Computed values

HSE06 run on orthorhombic Hg₂CdSTe₂ (space group Cmc2₁), (100) surface plane, 13.3 Å thick film finished: surface energy γ = 0.1 J/m^2
HSE06 run on tetragonal Rh₂ScSi₂ (space group I4/mmm), (100) surface plane, 5.9 Å thick film finished: theoretical electronic band gap = 0.0 eV
HISS run on HfZrS2Se2 (space group Pm) finished: theoretical electronic band gap = 1.7 eV
PBEsol run on orthorhombic Ni₃Pd₂Co₂ (space group Imm2), (100) surface plane, 6.4 Å thick film finished: surface energy γ = 2.4 J/m^2
rev-vdW-DF2 run on cubic GaMo₆Si (space group Pm-3), In-for-Si substitution (InSi), on 1 of 4 sublattice sites finished: near-Fermi-level density of states (DOS, window half-width ≈ 0.4 eV) = 0.491 states/eV per atom
M06-SX run on tetragonal Zn₂HgCdSe₄ (space group P-42m), neutral interstitial Cd (Cdᵢ), 32-atom simulation cell finished: theoretical maximum bandgap in the neighbourhood of the Fermi energy = 1.130 eV, theoretical highest occupied to lowest unoccupied eigenvalue gap = 1.130 eV
PBEsol run on tetragonal CoFe₂B₂ (space group P4/mbm), (101) surface plane, 5.0 Å thick film finished: near-Fermi-level density of states (DOS, window half-width ≈ 0.2 eV) = 0.901 states/eV per atom, degree of spin polarisation around E_F = -42.29 %, largest on-site spin moment = 2.180 μB
PBEsol run on tetragonal Al₄GaSb₅ (space group I-4), neutral Sb-site vacancy (VSb) (next to 3 Al and 1 Ga), 30-atom simulation cell finished: mean outward displacement of first-shell atoms from the defect site = -0.351 angstrom, displacement d_max of the most displaced host atom = 0.696 angstrom
PBEsol run on monoclinic HfY₂MgO₆ (space group P2₁/c), N-for-O substitution (NO) (site 3 of 3), on 1 of 24 sublattice sites finished: substitutional energy = 5.6 eV
HSE06 run on tetragonal Ir₄Ru (space group I4/m), (100) surface plane, 6.0 Å thick film finished: work function = 5.1 eV
LDA (VWN) run on rhombohedral HfTeHI (space group R3m) finished: theoretical electronic band gap = 1.3 eV
PBEsol+DMFT run on CaCo2As2 (space group Cmme), Na substituting for Ca, 1 in 6 finished: largest local d moment surviving at long times in the paramagnet = 0.355 μB, max. instantaneous d moment = 1.446 μB
SOGGA run on PdTiP, (001) thin film, film thickness ~11 Å, plane indexed on the ordered lattice, Hf replacing the outermost Ti atoms finished: work function = 3.7 eV
r2SCAN run on tetragonal Ga₃AgPt₄Ca₂ (space group P-4m2) finished: unit-cell edge length a = 4.110 angstrom, lattice parameter c = 11.19 angstrom
rVV10 run on monoclinic VZr₂Hf₂Se₁₀ (space group C2/m), 2D sheet, 1-layer-thick film finished: work function = 5.7 eV
PBEsol run on elemental rhodium (Rh), substitutional Al dopant (AlRh), on 1 of 27 sublattice sites finished: near-Fermi-level density of states (DOS, window half-width ≈ 0.4 eV) = 1.322 states/eV per atom
HISS+SOC run on BiNbO4 (space group C2/c), (010) surface, 16.8 Å film finished: theoretical electronic band gap = 3.9 eV; vs observed: BiNbO4 (Pnna): optical gap 3.08 eV (at an unstated temperature, by diffuse reflectance, on a polycrystal)
vdW-DF run on tetragonal IrLaCaSr₂ (space group P4/mmm) finished: near-Fermi-level density of states (DOS, window half-width ≈ 0.4 eV) = 0.742 states/eV per atom
HSE06 run on monoclinic MnCaF₆ (space group C2/m), (010) surface plane, 11.4 Å thick film finished: magnetization M = 0.4 μB/atom
BEEF-vdW run on cubic GaCoIrSc (space group F-43m), (110) surface plane, 6.4 Å thick film finished: near-Fermi-level density of states (DOS, window half-width ≈ 0.2 eV) = 0.644 states/eV per atom
SevenNet-0 (machine-learned potential) run on Hf2AlN MAX phase (space group P63/mmc), neutral N-on-Al antisite, 32-atom cell, from the pure elements finished: formation energy E_f = 0.8 eV
r2SCAN run on rhombohedral Y₂MgGeO₆ (space group R-3) (remark: doubtful) finished: harmonic mean of the directional hole effective masses = 1.164 m_e
PET-OMat-S (machine-learned potential) run on tetragonal Rh₄Sc₅La (space group P4/mmm), neutral Sc-on-Rh antisite (ScRh) (site 2 of 2), 40-atom cell, μ_i = μ_i(pure element) finished: formation energy E_f = 2.9 eV
r²SCAN+D3(BJ)-ATM run on trigonal Pt₂SnSSe₅ (space group P3m1), P-for-S substitution (PS), on 1 of 4 sublattice sites finished: substitutional energy = 0.8 eV